According to rVV10, Sn3SeS5 (P3m1) has an elastic stiffness coefficient c<sub>13</sub> of 17.25 GPa, an elastic stiffness coefficient c<sub>33</sub> of 32.66 GPa, an elastic stiffness coefficient c<sub>44</sub> of 9.92 GPa and a Poisson's ratio ν<sub>H</sub> in the Hill approximation of 0.266.

According to Stillinger-Weber (force field), Zn<sub>7</sub>HgS<sub>6</sub>Se<sub>2</sub> (P3m1) has a volume of 21.2 Å^3/atom.

According to r2SCAN meta-GGA, PbGe<sub>3</sub> (P-4m2) has an electronic density of states near the Fermi level (within about 0.2 eV) of 0.080 states/eV per atom.

At the PET-OMAD-S (machine-learned potential) level, ZnPtSr<sub>2</sub> (Amm2) (remark: without LO-TO splitting) shows an ω<sub>max</sub>(Γ) of 178 cm-1.

At the WC level, TaRhBa<sub>2</sub>O<sub>6</sub> (Fm-3m) shows a volume of 13.1 Å^3/atom.

At the optB88-vdW level, RhIr<sub>5</sub>Si<sub>4</sub> (C2/m) shows an electronic density of states near the Fermi level (within about 0.2 eV) of 0.225 states/eV per atom.

According to LC-ωPBE, LaYGeMoO<sub>8</sub> (I-4) has a highest zone-center phonon frequency of the computed cell of 965.1 cm-1.

At the r2SCAN meta-GGA level, Cu<sub>2</sub>AuHf<sub>3</sub> (P4/mmm) shows an E<sub>f</sub> of -0.21 eV/atom.

At the AFQMC level, davemaoite (CaSiO<sub>3</sub>) (Pm-3m) shows a volume of 9.1 Å^3/atom. In experiments on CaSiO3 (P-1), the volume is 13.23 Å³/atom (diffraction).

According to BEEF-vdW, hexagonal CdSe has a computed lowest direct band-gap energy E<sub>dir</sub> of 0.541 eV. Experimentally, CdSe (P63mc) has a band gap of 1.8 eV (295 K).

At the HSE06+D3 level, SiH<sub>3</sub>Br (Cmc2<sub>1</sub>) shows a length of lattice vector a of 7.259 Å, a b-axis lattice constant of 5.807 Å, a unit cell dimension c of 8.753 Å, a D<sub>calc</sub> of 1.998 g/cm^3, a mean nearest-neighbour distance of 1.627 Å and a shortest Br–neighbor distance in the first coordination shell of 2.239 Å.

According to HSE03, CuLuSrSe<sub>3</sub> (Cmcm) has a computed E<sub>gap</sub> of 1.81 eV.